Simulation summary

In experiments on AlN (P63mc), the longitudinal speed of sound is 10.92 km/s (single crystal, average of measured single-crystal elastic constants). In experiments on AlN (wurtzite, P63mc), the transverse speed of sound is 6333 m/s, or 6.333 km/s and the Debye temperature is 1150 K.
Task: estimate the PBEsol result for zinc blende aluminium nitride.
Answer: polycrystalline P-wave velocity 10.54 km s⁻¹, vt (polycrystal) 6.082 km s⁻¹ and Debye temperature from elastic wave velocities 918.8 K

Task: estimate the MACE-MPA-0 (machine-learned potential) result for B2 YAg.
Answer: polycrystalline P-wave velocity 3.889 km s⁻¹, vt (polycrystal) 2.111 km s⁻¹ and Debye temperature from elastic wave velocities 241.9 K

Q: What does PET-OMat-S (machine-learned potential) give for rock-salt CrN (Fm-3m) (remark: not the ground state)?
A: The polycrystalline P-wave velocity is 7.767 km s⁻¹, the vt (polycrystal) is 4.651 km s⁻¹ and the Debye temperature from elastic wave velocities is 742.2 K.

Task: estimate the PET-OMat-S (machine-learned potential) result for Mo₃Co (Pm3̄n, #223).
Answer: polycrystalline P-wave velocity 6.103 km s⁻¹, vt (polycrystal) 3.124 km s⁻¹ and Debye temperature from elastic wave velocities 427.4 K

In experiments on PtAs2 (Pa-3), the Debye temperature is 325 K (approximate).
Q: What does PBE give for platinum diarsenide (Pa3̄, #205)?
A: The polycrystalline P-wave velocity is 4.880 km s⁻¹, the vt (polycrystal) is 2.827 km s⁻¹ and the Debye temperature from elastic wave velocities is 353.0 K.

Task: estimate the PBEsol result for Ga2AlSbAs2 (Imm2).
Answer: polycrystalline P-wave velocity 4.776 km s⁻¹, vt (polycrystal) 2.736 km s⁻¹ and Debye temperature from elastic wave velocities 310.4 K

Q: What does GFN1-xTB (tight binding) give for MgCdGa₄O₈ (F4̄3m, #216)?
A: The polycrystalline P-wave velocity is 4.900 km s⁻¹, the vt (polycrystal) is 2.364 km s⁻¹ and the Debye temperature from elastic wave velocities is 349.7 K.

Q: What does MACE-MPA-0 (machine-learned potential) give for Ba2LaNbO6 (Fm-3m)?
A: The polycrystalline P-wave velocity is 5.352 km s⁻¹, the vt (polycrystal) is 2.445 km s⁻¹ and the Debye temperature from elastic wave velocities is 319.7 K.